DFT results

CaRb4Br6 (#167), neutral vacant calcium site (Va_Ca), 44-site supercell | HSE06 | total spin moment ms of the cell: 2 μ_B
Ni2SiO4 (#227) | rev-vdW-DF2 | highest spin magnetic moment among all atomic sites: 1.557 μ_B [experimental value: Ni2SiO4 (Pnma): ordered moment = 2.03 μB (for Ni, 2 K, neutron powder diffraction)]
Nb6CoRh (Pm-3) | PBEsol | cell volume per atom: 16.2 Å³/atom
Ge3Sb2SeTe5 (#1) | rVV10 (remark: doubtful) | electronic density of states near the Fermi level (within about 0.4 eV): 0.279 states/eV per atom
AlAuNiZr (#164) | PBEsol | bulk modulus B0: 157 GPa
Sn2Au2Ba (#129) | LDA (remark: doubtful: it includes the strain energy of another functional's geometry) | formation energy per atom: -0.61 eV atom⁻¹
(100) Al2Ga3InAs6 surface (#5), 12.1 Å thick film | PET-OMat-S (machine-learned potential) | surface formation energy: 0.61 J m⁻²
WSrO4 (#141) | MACE-MPA-0 (machine-learned potential) | cell volume per atom: 17.7 Å³/atom